Simulation summary

PET-OMAD-S+D3(BJ) (machine-learned potential) predicts that chalcopyrite BeN2Si has an average volume per atom of 8 Å³/atom. Measurements on BeN2Si (Pna21) find a volume of 8.36 Å³/atom (diffraction).

hybrid DFT (HSE06) predicts that a (110)-oriented AuMoV2 surface [P4/mmm] (8.8-Å-thick slab) has a calculated bandgap of 0.0 eV.

BEEF-vdW predicts that Ca_{i} (q = 0) in CaCu2MgP2 [P-3m1] (pure-element reservoirs, 24-atom supercell) has a formation energy of 2.1 eV.

hybrid DFT (HSE06) predicts that a (111)-oriented In2Rh surface [Fm-3m] (10.9-Å-thick slab) (remark: doubtful) has a WF of 4.0 eV.

DFT (r2SCAN) predicts that Cd2Si2P3As [C2] has a hole conductivity effective mass (directional harmonic mean) of 0.260 m_e, a polycrystalline shear modulus in the Voigt-Reuss-Hill approximation of 40.73 GPa, a polycrystalline Young's modulus (Hill) of 104.4 GPa, a ν_VRH of 0.281, an aggregate compressional wave velocity VP of 5.608 km/s and a transverse elastic wave velocity in the polycrystal of 3.093 km/s.

DFT (r2SCAN) gives the (110) surface of Mo5Ag [C2/m] (7.7 Å film) a WF of 3.9 eV.

PBEsol+DMFT gives BCVW [Pm] a calculated bandgap of 0.0 eV.

hybrid DFT (HSE06) predicts that a (001)-oriented α-O4TeV surface (12.1-Å-thick slab) has a specific surface energy of 0.4 J m⁻².

r2SCAN+SOC predicts that Hg_{Al} (3-fold site) in Al3Ni [Pnma] (1 of 24 replaced) (remark: doubtful: it includes the strain energy of another functional's geometry) has a substitution energy of 1.1 eV.

PET-MAD-S 1.6+D3(BJ) (machine-learned potential) gives a (100)-oriented ordered Ga0.2Al0.8N surface [I-4] (7.0-Å-thick slab) a specific surface energy of 4.6 J m⁻².

PET-OMat-S (machine-learned potential) gives v_{Nb} (q = 0) in FeNbRu2 [P4/mmm] (pure-element reservoirs, 32-atom supercell) a formation energy of 2.9 eV.

DFT (PBEsol) gives a neutral Nb-on-Mg antisite in MgNb2Ir3 [P4/mmm] (24-atom cell) an average DOS within approximately ±0.4 eV of the Fermi level of 0.697 states/eV per atom.